Simulation summary

HSE06 run on In2SiO in R-3m (remark: doubtful) finished: density of states N(E) averaged over approximately E_F ± 0.2 eV = 0.242 states/eV per atom
r2SCAN run on zinc-blende AlP in F-43m finished: maximum phonon frequency at Γ (simulation cell) = 439.3 cm⁻¹
PET-OMat-S (machine-learned potential) run on RbMgP in P4/nmm finished: Voigt–Reuss–Hill shear modulus = 17.55 GPa, Young's modulus (Voigt–Reuss–Hill average) = 42.40 GPa, elastic modulus C11 = 65.54 GPa, elastic modulus C12 = 9.78 GPa, elastic modulus C13 = 13.74 GPa, elastic modulus C33 = 27.64 GPa
GW (G0W0 from r²SCAN) run on hexagonal BN, +1.5% strain along the [1-100] axis, no transverse cell relaxation finished: theoretical min. direct gap = 6.497 eV; vs expt.: BN (hexagonal (layered), P63/mmc): smallest direct gap 6.42 eV (film, 300 K, photocurrent excitation spectroscopy)
HSE06 run on In2AuAg in Fm-3m, cubic finished: density of states N(E) averaged over approximately E_F ± 0.2 eV = 0.348 states/eV per atom
r2SCAN run on KHg2InSe4 in I222, orthorhombic finished: unit cell dimension a = 6.962 Å, lattice parameter b = 8.226 Å, c lattice constant = 8.792 Å, crystallographic density D_x = 5.745 g/cm³, avg. NN distance r_NN = 2.636 Å
r2SCAN run on Li2O in P4_2/mnm, tetragonal, -1.5% uniaxial deformation along [100] finished: E_strain = 0.004 meV/atom, applied uniaxial stress (σ > 0 for tension) = -0.186 GPa
HSE06 run on BeZnS2 in R3m, +0.8% biaxial strain in the (0001) plane finished: theoretical min. direct gap = 4.487 eV